Calculated properties

monoclinic Hf2 O5 Se1 Zr1 (P21/c); r2SCAN+rVV10; V/N 12 Å³/atom
orthorhombic Cl1 Dy1 S1 (Pmmn); r2SCAN+rVV10; V/N 26 Å³/atom
orthorhombic La4 Ni3 Pt1 (Pmm2); DFT-r2SCAN; V/N 23 Å³/atom
monoclinic As1 Ge1 (C2/c); DFT-r2SCAN; V/N 27 Å³/atom
monoclinic Be1 Ge1 N4 Si1 Zn1 (Pc); DFT-HSE06; V/N 10 Å³/atom
triclinic Cu1 O48 Re1 Sr23 W7 (P-1); r2SCANh; V/N 14 Å³/atom
trigonal Ag1 Pd1 Te4 (P-3m1); optB86b-vdW; V/N 25 Å³/atom
LaZr2VO8 (I-42m); DFT-r2SCAN; V/N 13 Å³/atom
Chevrel-phase Li2Mo3S4; DFT-r2SCAN; V/N 17 Å³/atom
orthorhombic Al1 Be1 O4 Y1 (Pnma); DFT-r2SCAN; V/N 10 Å³/atom
monoclinic H4 N2 Sr3 (C2/m); DFT-r2SCAN; V/N 15 Å³/atom
tetragonal C16 N3 Ti20 (P4/m), spin polarisation off; DFT-r2SCAN; V/N 10 Å³/atom
triclinic Cu3 Ga2 Ge5 Ni8 Zn1 (P1); DFT-r2SCAN; V/N 13 Å³/atom
Ca3B2N4 (Cmce); DFT-r2SCAN; V/N 14 Å³/atom
triclinic Al1 O20 Ti5 W1 Zr3 (P-1); r2SCANh; V/N 10 Å³/atom
tetragonal Ba1 N4 Ti4 (P-42m); DFT-r2SCAN; V/N 15 Å³/atom
hexagonal In1 Mo3 O6 (P-62m); DFT-r2SCAN; V/N 15 Å³/atom
triclinic Cu14 Mg1 O16 (P1); r2SCAN+U+rVV10; V/N 10 Å³/atom
monoclinic Bi1 Ta3 Te5 (Cm); r2SCAN+D4; V/N 27 Å³/atom
CaTe (F-43m), no spin; r2SCAN+rVV10; V/N 44 Å³/atom; vs measured: CaTe (Fm-3m): volume = 31.93 Å³/atom (diffraction)
monoclinic Ge1 Sc2 Se12 Zr4 (C2/m); DFT-r2SCAN; V/N 26 Å³/atom
orthorhombic Mn2 N4 Ta1 W1 (Pmmn); DFT-r2SCAN; V/N 10 Å³/atom
cubic Al2 N1 Zr3 (P4132); DFT-r2SCAN; V/N 17 Å³/atom
orthorhombic Co12 K1 Nd12 Si12 (Cmmm); r2SCAN+rVV10; V/N 21 Å³/atom